Calculated properties

We ran r2SCAN+D3(BJ) on monoclinic SnCdO<sub>2</sub> (space group No. 6) and found that its volume per atom is 16.9 Å³ per atom.

We ran r2SCAN meta-GGA on In2Ga5As7 (space group P1) (-1.2% biaxial strain in the (100) plane) and found that its d<sub>max</sub> from As to its first coordination shell is 2.627 Å and its relative change in the (100) interplanar spacing is 0.745 %.

When rhombohedral ordered FeGe<sub>0.25</sub>Si<sub>0.75</sub> (space group No. 146) (under biaxial strain of +3% in the (0001) plane, other dimensions fixed) is calculated with DFT (PBEsol), the E(ε) − E(0) is 31.00 meV atom⁻¹ and the average in-plane normal stress (+ tensile, − compressive) is 13.90 GPa.

We ran DFT (PBEsol) on orthorhombic Zr<sub>2</sub>PbBaO<sub>6</sub> (space group No. 25) (ε_[001] = -0.8%, uniaxial) and found that its E(ε) − E(0) is 0.585 meV atom⁻¹ and its uniaxial stress (tension positive) is -1.591 GPa.

When tetragonal TaSbV<sub>2</sub>O<sub>10</sub> (space group No. 75) is calculated with RPBE (remark: doubtful), the orientationally averaged effective hole mass (harmonic average) is 2.166 m₀.

We ran GFN1-xTB (tight binding) on cubic indium nitride (space group No. 216) (ε_[110] = -1.5%, uniaxial) and found that its lowest ω<sub>opt</sub>(Γ) (< 0 if imaginary) is 426.1 cm⁻¹.

We ran MACE-MPA-0 (machine-learned potential) on cubic TlMn<sub>2</sub>V (space group No. 225) and found that its Voigt–Reuss–Hill shear modulus is 50.70 GPa, its Young's modulus (Voigt–Reuss–Hill average) is 131.4 GPa, its single-crystal elastic constant C11 is 143.3 GPa, its single-crystal elastic constant C12 is 89.54 GPa, its single-crystal elastic constant C44 is 77.46 GPa and its VRH Poisson's ratio is 0.296.

When tetragonal RuZrPb<sub>2</sub>O<sub>6</sub> (space group No. 123) is calculated with DFT (PBE), the formation enthalpy is -1.65 eV per atom.

When tetragonal WTa<sub>3</sub>Si<sub>4</sub>C<sub>8</sub> (space group No. 119) is calculated with PET-OMAD-S (machine-learned potential) (remark: without LO-TO splitting), the highest-frequency Γ mode without LO–TO splitting is 749 cm⁻¹.

We ran r2SCAN meta-GGA on antifluorite potassium telluride and found that its volume per atom is 45.7 Å³ per atom. In the lab, K2Te (Fm-3m) shows a volume of 45.15 Å³/atom (diffraction).

When TlVC2 (space group R3m) is calculated with PET-OMat-S (machine-learned potential), the volume per atom is 14.8 Å³ per atom.

When a 2D sheet of ordered Sn<sub>0.5</sub>Ge<sub>0.5</sub>Se (+1% uniaxial strain along the shortest lattice vector) is calculated with DFT (PBE), the lowest ω<sub>opt</sub>(Γ) (< 0 if imaginary) is 58.96 cm⁻¹.

When monoclinic ordered Sc<sub>0.25</sub>In<sub>0.5</sub>Ga<sub>0.25</sub>N (space group No. 8) (biaxial ε<sub>∥</sub> = -1%, (001) plane) is calculated with DFT (PBEsol), the conduction-band effective mass is 0.14 m₀.

When monoclinic TaSbO<sub>5</sub> (space group No. 10) (biaxial ε<sub>∥</sub> = +1.6%, (001) plane) is calculated with MACE-MPA-0 (machine-learned potential), the E(ε) − E(0) is 8.589 meV atom⁻¹ and the average in-plane normal stress (+ tensile, − compressive) is 5.885 GPa.

When CuGaO2 (space group P4/mmm) is calculated with MACE-MPA-0 (machine-learned potential), the single-crystal elastic constant C11 is 151.1 GPa, the single-crystal elastic constant C12 is 77.52 GPa, the single-crystal elastic constant C13 is 151.1 GPa, the single-crystal elastic constant C33 is 292.0 GPa and the single-crystal elastic constant C44 is 56.39 GPa.

When 4H-zinc sulfide (input structure: variant 1 in space group P63mc) is calculated with DFT (PBE), the formation enthalpy is -0.82 eV per atom. In experiments on ZnS (phase not stated), the formation enthalpy is -206 kJ/mol, or -1.068 eV/atom (298 K).

We ran GW (G0W0@PBE) on monoclinic ZrGeSi<sub>2</sub>O<sub>8</sub> (space group No. 6) and found that its calculated minimum direct band gap is 3.410 eV.

We ran DFT (PBEsol) on SnSi (space group Pmma) and found that its mass density is 4.590 g/cm³, its average distance from each atom to its closest neighbor is 2.544 Å, its lattice parameter along the a axis is 4.244 Å, its length of lattice vector b is 4.157 Å, its c-axis lattice parameter is 12.04 Å and its mean bond length between the Sn site and its 4 nearest neighbours is 2.714 Å.

We ran DFT (PBEsol) on a 2D sheet of BiSbS<sub>3</sub> (remark: without LO-TO splitting) and found that its highest-frequency Γ mode without LO–TO splitting is 276 cm⁻¹.

When orthorhombic zinc silicon nitride (biaxial ε<sub>∥</sub> = +0.5%, (001) plane) is calculated with PBEsol+D3, the volume per atom is 10.3 Å³ per atom.

We ran DFT (PBEsol) on K2ClBr (space group R-3m) (+2.25% biaxial strain in the (0001) plane) (remark: without LO-TO splitting) and found that its highest-frequency Γ mode without LO–TO splitting is 143 cm⁻¹.

We ran SCAN on cubic FeAgK<sub>2</sub>F<sub>6</sub> (space group No. 225) and found that its maximum site-projected spin moment is 4.234 μB.

When MgZn5O6 (space group P31m) (-0.75% biaxial strain in the (0001) plane) is calculated with rigid-ion Morse (force field), the E(ε) − E(0) is 0.754 meV atom⁻¹ and the average in-plane normal stress (+ tensile, − compressive) is -1.393 GPa.

We ran DFT (PBEsol) on cubic SnPbBa<sub>2</sub>O<sub>6</sub> (space group No. 225) and found that its bulk elastic modulus is 130 GPa.